SCAN run on Y₂InAlN₄ in P3m1 (remark: doubtful: it includes the strain energy of another functional's geometry) finished: E_form = -1.15 eV atom⁻¹
PBEsol run on CdZnSe2 in P-4m2 finished: calculated min. direct gap = 0.736 eV [measured: CdZnSe2 (alloy, F-43m): band gap 2.1 eV (experimental value quoted from Adachi's 2009 compilation)]
rev-vdW-DF2 run on AgBiNCl in R3m, 1 GPa finished: cell length a = 3.617 Å, c-axis length = 20.39 Å, density = 7.897 g/cm^3, average distance from each atom to its closest neighbor = 2.507 Å, distance from chlorine to the closest atom in its first coordination shell = 2.698 Å, maximum distance from Cl to its first-shell neighbors = 2.698 Å
PBEsol run on MnNi₄Co₅ in P3m1, under uniaxial strain of +1.5% in the [11̄00] direction finished: electronic DOS in a window of about ±0.2 eV centered on the Fermi energy = 1.244 states/eV per atom, spin polarization near EF = -45.68 %, largest single-site spin moment (m_max) = 1.722 μ_B, strain energy = 2.207 meV/atom, applied uniaxial stress (σ > 0 for tension) = 4.437 GPa
PBEsol run on Ga₂NAs in P4̄m2 finished: V/N = 16.4 Å^3/atom
PBE run on SiGeO4 in P21/c finished: calculated E_gap = 2.65 eV
PBE run on ordered Ge₀.₅Si₂.₅N₄ in I4̄ finished: V/N = 10.1 Å^3/atom
PBEsol run on MoTiS4, sheet finished: vacuum work function = 6.14 eV
PBEsol run on PdNi in R-3m, +1.5% biaxial strain in the (0001) plane (remark: doubtful: it includes the strain energy of another functional's geometry) finished: strain energy = 20.10 meV/atom
HSE06@PBE run on SnGeSi₄N₈ in Pm, (001) plane strained biaxially by +0.5% finished: calculated min. direct gap = 4.186 eV
PBE run on TaW₂Mo₂C₅ in P3m1 finished: calculated E_gap = 0.00 eV
PBE run on Zr₂PtCu in P4/mmm finished: min. optical phonon freq. at Γ (imag. as negative) = 72.82 cm-1
MACE-MPA-0 (machine-learned potential) run on Sr₃SnTiO₇ in I4mm (remark: without LO-TO splitting) finished: highest-frequency Γ mode without LO–TO splitting = 721 cm-1
MACE-MPA-0 (machine-learned potential) run on Cu₃Sn in Pmmn, under biaxial strain of +1.6% in the (001) plane, other dimensions fixed finished: strain energy = 5.245 meV/atom, mean biaxial stress (tension positive) = 3.468 GPa
PBE run on Ag₂CuAl₂ in Immm, (001) plane strained biaxially by -1% finished: cell length a = 2.951 Å, unit-cell parameter b = 3.885 Å, c-axis length = 13.70 Å, density = 7.049 g/cm^3, average distance from each atom to its closest neighbor = 2.683 Å, distance from aluminum to the closest atom in its first coordination shell = 2.647 Å
PBE run on LaAsP₂ in C2/m finished: V/N = 21.9 Å^3/atom